- Bi3(TeO6)(BO3) (space group P63): HSE calculated smallest valence-to-conduction band separation at the same k-point 4.23 eV
- cesium bismuth bromide perovskite: MS2 calculated smallest valence-to-conduction band separation at the same k-point 2.74 eV [observed: optical gap = 2.66 eV (powder, diffuse reflectance)]
- chalcopyrite cadmium tin arsenide: HSE calculated smallest valence-to-conduction band separation at the same k-point 0.22 eV [observed: band gap = 0.26 eV (chalcopyrite, 0 K)]
- SrCd2Sb2 (space group P-3m1), on the r2SCAN+rVV10 structure: HISS calculated smallest valence-to-conduction band separation at the same k-point 0.90 eV
- rock-salt europium selenide: PBE0 calculated smallest valence-to-conduction band separation at the same k-point 1.94 eV
- orthorhombic BaHgS2 (barium mercury sulfide) (space group No. 26): HSE06, corrected for spin-orbit coupling calculated smallest valence-to-conduction band separation at the same k-point 2.05 eV
- antifluorite potassium selenide, on the r2SCAN+rVV10 structure: QSGW calculated smallest valence-to-conduction band separation at the same k-point 5.21 eV
- orthorhombic Pd(IO3)2 (palladium iodate) (space group No. 61), on the r2SCAN+rVV10 structure: HSE06 with spin-orbit coupling calculated smallest valence-to-conduction band separation at the same k-point 2.98 eV
- orthorhombic Cs2MgSn3Se8 (cesium magnesium tin selenide) (space group No. 19), on the r2SCAN+rVV10 structure: HSE (remark: it relaxed far from the starting structure) calculated smallest valence-to-conduction band separation at the same k-point 2.15 eV [observed: band gap = 1.92 eV (orthorhombic)]
- Sm2Ti2O5S2 (space group I4/mmm): HSE (remark: 4f levels left out) calculated smallest valence-to-conduction band separation at the same k-point 1.99 eV [observed: band gap = 2.0 eV]
- monoclinic InBr3 (indium(III) bromide) (space group No. 12): HSE calculated smallest valence-to-conduction band separation at the same k-point 4.02 eV
- calcium ferrite-type strontium indate, on the r2SCAN structure: G₀W₀@r2SCAN calculated smallest valence-to-conduction band separation at the same k-point 3.92 eV [observed: band gap = 3.6 eV (tunnel structure)]